Computed values

Hf2Au, (110) film, thickness: approx. 9 Å by GGA-PBEsol → cell parameter a 4.538 Å, cell parameter along the b axis 11.55 Å, mean nearest-neighbor separation 2.862 Å, z_max − z_min of the atomic positions 6.685 Å
SrAg5 (P6/mmm), K_{Sr} center, 25% K doping by PW91 → electronic density of states near the Fermi level (within about 0.4 eV) 0.336 states/eV per atom
PbS, (001) film, thickness: approx. 15 Å by PBEsol+U → EA 3.6 eV
fluorite-type CoSi2, Sb_{Si} center, 1 out of 16 by r2SCAN+rVV10+SOC (remark: doubtful: it includes the strain energy of another functional's geometry) → energy of substitution 1.7 eV
ZrSiO4 (I41/amd), (110) surface, 9.4 Å film by r²SCAN → ionization energy 8.1 eV
WMoP2Cl2 (P3m1), neutral W vacancy, 24-atom cell, from the pure elements by PET-OMat-S (machine-learned potential) (remark: doubtful: it includes the strain energy of another functional's geometry) → formation energy E_f 1.3 eV
ScIn2GaO6 (R3), In_{Ga}^0 center, 40-atom simulation cell, with respect to the elemental phases by GGA-PBEsol → formation energy E_f 0.7 eV
InGaSSe (R3m) by HSE06@PBE → calculated band gap Eg 1.3 eV
MgPb (R-3m), (10-10) surface, 9.3 Å film by GGA-PBE (remark: doubtful) → density of states at the Fermi level 0.390 states/eV per atom
MgZnO2 (R-3m) by HSE06@PBE → calculated largest Eg near the Fermi energy 4.647 eV, calculated electronic gap between occupied and empty levels 4.647 eV [measured: MgZnO2 (alloy, P63mc): band gap = 4.5 eV (film)]
3R-TaSe2 (R3m), sheet, 4 layers by GGA-PBEsol → electronic density of states near the Fermi level (within about 0.2 eV) 0.784 states/eV per atom
GaAl5P6 (Pmm2) by GFN1-xTB (tight binding) → V/N 22 A^3/atom
AlGaN2 (R-3m) by GGA-PBE → bulk modulus B 232 GPa
Li3Al2GaO6 (P31m), (10-10) surface plane, 4.6 Å slab by GGA-PBE → EA 3.8 eV
HgZnTe2 (R3m), (11-20) surface plane, 4.4 Å slab by PBE+D3(BJ) → EA 3.4 eV
orthorhombic PtSi, (1 0 0) surface plane, 5.6 Å slab by revPBE → electronic density of states near the Fermi level (within about 0.2 eV) 0.567 states/eV per atom
In2Al2PAs3 (Cm), (010) surface, 4.1 Å film by PBE0@PBE → ionization energy 6.2 eV
Rb2Sn2O3 (R-3m), V_{Sn}^0 center, 28-atom simulation cell, with respect to the elemental phases by MACE-MPA-0 (machine-learned potential) → formation energy E_f 2.3 eV
B1 AlN, (1 1 0) surface plane, 5.7 Å slab by MEAM (force field) → surface energy 2.7 J/m2
ZrTiSi2 (P2_1/m), (0 1 0) surface plane, 7.4 Å slab by PW91 → electronic density of states near the Fermi level (within about 0.2 eV) 0.587 states/eV per atom
Sn2Si3GeN8 (Pm) by r²SCAN → calculated band gap Eg 2.5 eV
CuNi3, (111) film, about 8 Å thick, with Pt for the outermost Cu by r²SCAN → magnetic moment per atom 0.6 Bohr magnetons per atom
ThNiIn (P-62m), (10-10) surface plane, 12.5 Å slab by GGA-PBEsol → electronic density of states near the Fermi level (within about 0.2 eV) 0.734 states/eV per atom
HfTiO4 (P2_1/c) by GGA-PBE → cell parameter a 5.651 Å, cell parameter along the b axis 4.768 Å, cell length c 5.667 Å, crystal density 6.887 g/cm3, mean nearest-neighbor separation 1.986 Å, β angle of the conventional unit cell 113.5 ° [measured: HfTiO4 (Pbcn): density = 7.21 g/cm³]